According to r²SCAN, against HSE06's band edges, interstitial As in Ba2Bi2O5 (P21/c) has a defect donor level below the conduction band edge of 0.56 eV, an acceptor level above the VBM of 2.38 eV and a deepest defect transition level, from the nearer of the VBM and CBM of 1.24 eV.

At the DFT-r2SCAN level, monoclinic YbHf15Ge16 (Cm) (NSP calculation) shows an atomic volume of 18.4 Å³ per atom.

According to r²SCAN+rVV10, CdIn2S4 (Fd-3m) has an energy cost of the most favourable interchange of two atoms of different species of 0.49 eV.

At the DFT-r2SCAN level, orthorhombic YSeBr (Pmmn) shows a bulk elastic modulus of 18 GPa.

According to DFT-r2SCAN, orthorhombic ScRhSb (Pnma) has a net magnetic moment μ of 0.00 μ_B/atom.

When BaIn2O4 (monoclinic, P21/c) is measured, the band gap is 2.8 eV (powder, diffuse reflectance). At the DFT-HSE06 level, hexagonal BaIn2O4 (P6_322) shows a calculated minimum direct band gap of 2.82 eV and a calculated energy gap including spin-orbit interaction of 2.80 eV.

At the DFT-r2SCAN level, tetragonal LiTi4N5 (I4/m) shows a r2SCAN full-QHA average linear CTE at room temperature of 9.6 ppm/°C and a proportion of the positive part of the thermal expansion coefficient α at room temperature cancelled by phonons with Grüneisen parameter γ < 0, from the r2SCAN functional of 0.00 %.

According to r²SCANh, tetragonal CuInSiS4 (I-4) has a net magnetic moment μ of 0.00 μ_B/atom.